Sr-Ir-Ni compound SrIrNi (#74), -0.8% [100] uniaxial strain by DFT-PBEsol => volume per atom 17.3 Å^3/atom
Ba2Ag2HfS5 (C2/m) by DFT-HSE06 => volume per atom 24.2 Å^3/atom
V2WCN2 (#139) by DFT-HSE06 => volume per atom 9.1 Å^3/atom
Pb2SnSSe2 (Imm2) by DFT-r2SCAN => volume per atom 27.9 Å^3/atom
BiFeLaBaO6 (#8) by SevenNet-0 (machine-learned potential) => volume per atom 14.8 Å^3/atom
Lu-Fe-Zn compound Lu4FeZn3 (#123) by DFT-r2SCAN => volume per atom 19.7 Å^3/atom
Na2CN2 (disodium cyanamide) (#12), biaxial ε_∥ = +2%, (001) plane by PET-OMat-S (machine-learned potential) => volume per atom 13.8 Å^3/atom
Al3Ga4P2As5 (#44), 3 GPa by PET-MAD-S 1.6 (machine-learned potential) => volume per atom 21.3 Å^3/atom
NpRh2Ge2 (neptunium rhodium germanide) (#139) by MACE-MPA-0 (machine-learned potential) => volume per atom 17.8 Å^3/atom
SmCoGe (P4/nmm) by PET-OMat-S (machine-learned potential) => volume per atom 19.3 Å^3/atom
Cr4IrCoSi2 (chromium iridium cobalt silicide) (#115) by DFT-PBEsol (remark: doubtful) => volume per atom 11.6 Å^3/atom
PbSnSe2 (lead tin selenide) (#38), +1% [010] uniaxial strain by DFT (LDA) => volume per atom 26.3 Å^3/atom
Ni3ZnO7 (nickel zinc oxide) (#148), biaxial ε_∥ = +1%, (0001) plane by PET-MAD-S 1.6 (machine-learned potential) => volume per atom 10.1 Å^3/atom
Cu-Al compound Cu2Al5 (#166), biaxial ε_∥ = -1.6%, (0001) plane by SevenNet-l3i5 (machine-learned potential) => volume per atom 14.5 Å^3/atom
Sr3In2O6 (strontium indium oxide) (#139) by SevenNet-0 (machine-learned potential) => volume per atom 16.3 Å^3/atom
C13H10N4S5 (#5), 2 GPa by PET-OMat-S+D3(BJ) (machine-learned potential) => volume per atom 10.8 Å^3/atom
CHI3 (#173), 8 GPa by HSE06+D3 => volume per atom 21.5 Å^3/atom
B13P2 (#166) by DFT-PBEsol => volume per atom 8.9 Å^3/atom
Sc-Cu-Ni-In compound ScCu2Ni2In (#115) by DFT-r2SCAN => volume per atom 13.9 Å^3/atom
ordered ZrPtSe2.5Te1.5 (#6), +1.6% [100] uniaxial strain by r2SCAN+rVV10 => volume per atom 25.5 Å^3/atom
Cr-Pd-Au compound CrPdAu6 (#12) by SevenNet-l3i5 (machine-learned potential) => volume per atom 17.3 Å^3/atom
TiAg (Pm-3m) by DFT-r2SCAN => volume per atom 17.5 Å^3/atom; vs measured: TiAg (P4/mmm): volume = 17.17 Å³/atom (diffraction)
MnRhCoAl (F-43m) by DFT-r2SCAN => volume per atom 12.6 Å^3/atom
La-Ni-Ru-Sn compound LaNiRuSn2 (#129) by PET-OMat-S (machine-learned potential) => volume per atom 21.3 Å^3/atom
Y2Sc2O (P4/mmm), at 6 GPa by DFT-r2SCAN => volume per atom 20.3 Å^3/atom
Bi2RuTiO6 (R-3m), at 4.5 GPa by DFT-PBEsol => volume per atom 12.0 Å^3/atom
Zn4S3Te (R3m), at 2 GPa by DFT-HSE06 => volume per atom 21.5 Å^3/atom
ordered Ge0.5Si0.5O2 (#113), biaxial ε_∥ = -0.8%, (001) plane by SCAN => volume per atom 8.5 Å^3/atom
ScCsTe2O8 (P-3m1) by MACE-MPA-0 (machine-learned potential) => volume per atom 22.1 Å^3/atom
Cs2LaYO4 (P2/m) by DFT-r2SCAN => volume per atom 19.9 Å^3/atom
ordered Si0.5Ge0.5 (#187) by optB88-vdW => volume per atom 22.2 Å^3/atom
CuNb13O33 (copper niobium oxide) (#12), biaxial ε_∥ = +3%, (100) plane by DFT-PBEsol => volume per atom 14.6 Å^3/atom; vs measured: unstrained CuNb13O33 (C2/m): volume = 14.04 Å³/atom (294 K, diffraction)